DFT results

CaMgGe (P31m, #157), neutral Mg vacancy defect, 27-site supercell, all Δμ = 0 relative to the elemental phases; r2SCAN+rVV10; defect formation enthalpy ΔH$_{f}$: 1.74 eV
Mg$_{2}$Y$_{3}$Al (P$\bar{3}$m1, #164), Cd on the Mg site, 1-in-12 replacement; optB88-vdW (remark: doubtful: it includes the strain energy of another functional's geometry); substitution energy: -0.50 eV
Y$_{6}$AuSe$_{5}$ (C2/m, #12), P on the Se site (site 3 of 3), x_P = 6.67%; r2SCAN+SOC; electronic density of states near the Fermi level (within about 0.4 eV): 0.364 states/eV per atom
AlB2-type scandium diboride, vanadium on the Sc site, 1-in-8 replacement; DFT (LDA) (remark: doubtful: it includes the strain energy of another functional's geometry); substitution energy: 0.18 eV
AgCuS (silver copper sulfide) (Pnma, #62), (100) surface plane, 15.9 Å thick; DFT (LDA) (remark: doubtful: it includes the strain energy of another functional's geometry); surface formation energy: 0.76 J/m2
LaIrPdGa2 (P4/nmm), (100) surface, 8.5 Å film; DFT (r2SCAN); surface formation energy: 1.18 J/m2
Pt$_{5}$Al(110) surface (P4/mmm, #123), 7.9 Å thick; DFT (PBEsol) (remark: doubtful); electronic density of states near the Fermi level (within about 0.2 eV): 0.990 states/eV per atom
ZnTe (Pmmn); hybrid DFT (HSE06); volume per atom: 31.5 Å³/atom [experiment: ZnTe (F-43m): volume 28.08 Å³/atom (diffraction)]